crystal & space group & case & method & remark & result & experiment \\
\hline
MgHg4Se4Te & I-4m2 & (001) plane strained biaxially by +2.4% & DFT (PBEsol) & - & energy relative to the unstrained structure 3.942 meV atom⁻¹; ⟨σ_∥⟩ (tension positive) 0.884 GPa & - \\
Hf2Mn & I4/mmm & - & AM05 & without LO-TO splitting & top zone-centre optical mode 185 cm^-1 & - \\
ScGeS & P4/nmm & using the YGeS cell parameters & rMS-RPBEl & - & density of states within about 0.2 eV of the Fermi energy 0.353 states/eV per atom & - \\
LaCuO2 & P63/mmc & - & r2SCAN meta-GGA & - & average volume per atom 18.1 Å3/atom & LaCuO2 (R-3m): volume 18.10 Å³/atom (diffraction) \\
Au4GeBi2S & I4/mmm & - & SevenNet-l3i5 (machine-learned potential) & without LO-TO splitting & top zone-centre optical mode 183 cm^-1 & - \\
Sr2AlO3H & I4mm & - & r2SCAN+rVV10 & - & average volume per atom 12.8 Å3/atom & - \\
MgHfIrIn & F-43m & - & DFT (PBEsol) & - & elastic stiffness constant C44 64.76 GPa; Poisson's ratio from the Hill-averaged bulk and shear moduli 0.384 & - \\
Ti3NbGa2N2 & P3m1 & - & MACE-MPA-0 (machine-learned potential) & - & compression modulus 161 GPa & - \\
Rb2AgNbO4 & I-42m & using the Rb2KNbO4 cell parameters & sX-LDA & - & calculated bandgap 3.21 eV & - \\
NaLi2As & R3m & - & DFT (PBEsol) & doubtful: two programs disagree under PBEsol & minimum optical phonon frequency ω_min at the Γ point (imaginary modes negative) 117.3 cm^-1 & - \\
GeO & Pmn21 & - & optB88-vdW & - & average volume per atom 16.8 Å3/atom & - \\
TaCo3Zn2 & P4/mmm & - & DFT (PBEsol) & - & net magnetic moment μ 0.02 μ_B/atom & - \\
InAlS3 & R3m & (0001) plane strained biaxially by +1.5% & r2SCAN+D3(BJ) & - & calculated bandgap 2.32 eV & - \\
Ga2AlNSb2 & Imm2 & - & DFT-LDA & - & average volume per atom 20.5 Å3/atom & - \\
BeZnTe2 & Cm & - & DFT (PBEsol) & - & compression modulus 55 GPa & - \\
SnPb2Se3 & P-3m1 & - & DFT (PBEsol) & - & average volume per atom 27.7 Å3/atom & - \\
Al3InP2Sb2 & Cm & - & OFR2 & - & average volume per atom 25.6 Å3/atom & - \\
RbAgPtF6 & P312 & - & r2SCAN meta-GGA & - & ⟨ε_∞⟩ 2.281; static refractive index n(0) averaged over directions 1.510; birefringence Δn (n_e − n_o) -0.126 & - \\
Mg3BeSeTe3 & Pmm2 & - & mBJ & - & calculated bandgap 3.05 eV & - \\
MgZnO2 & P-6m2 & - & GW (G0W0 from PBE) & - & calculated bandgap 3.00 eV & Mg0.5Zn0.5O (alloy): band gap 4.5 eV (film) \\
Ni8N & Fm-3m & - & DFT (PBEsol) & - & average volume per atom 10.0 Å3/atom & - \\
Y2CuIn & P4/mmm & - & r2SCAN meta-GGA & doubtful & ⟨v_F⟩ 3.844 10⁵ m/s & - \\
Zr2Ta2CoIrSi4 & C222 & - & PBEsol+SOC & - & density of states within about 0.4 eV of the Fermi energy 0.827 states/eV per atom; max. atomic spin moment m_s 0.671 μB; magnitude of the largest atomic orbital magnetic moment 0.064 μB & - \\
Ca2ScAg3 & P4/mmm & - & PET-OMat-S (machine-learned potential) & - & minimum optical phonon frequency ω_min at the Γ point (imaginary modes negative) 53.37 cm^-1 & - \\
LaNbO4 & I41/a & uniaxial strain ε = -3% along [001] & r2SCAN+SOC & - & calculated lowest direct bandgap 4.684 eV & LaNbO4 (C2/c): optical gap 4.35 eV (from a fit that allows for excitons, at an unstated temperature, by diffuse reflectance, on a powder) \\
Pb4Br4ICl3 & Cm & - & r2SCAN+rVV10 & - & mass per unit volume 5.695 g/cm3; mean nearest-neighbor separation 2.968 Å; length of lattice vector a 12.60 Å; b-axis length 9.022 Å; lattice constant c 7.712 Å; lattice angle β of the conventional cell 113.2 deg & - \\
Ti2TaNi & P4/mmm & - & RPA@r2SCAN & - & formation energy -0.17 eV/atom & - \\
ScAlN2 & R-3m & (0001) plane strained biaxially by +3% & DFT (PBEsol) & - & calculated lowest direct bandgap 1.713 eV & - \\
CdPb2SeTe2 & I-4m2 & - & DFT-LDA & doubtful & hole effective mass m_h* harmonically averaged over directions 0.617 m0 & - \\
Mo2AsP & Imm2 & - & BLYP & - & average volume per atom 16.4 Å3/atom & - \\
AlBN2 & P-4m2 & at 2.5 GPa & DFT (PBEsol) & - & average volume per atom 7.9 Å3/atom & - \\
PbZnS2 & Pmn21 & - & TPSSh & - & calculated bandgap 2.17 eV & - \\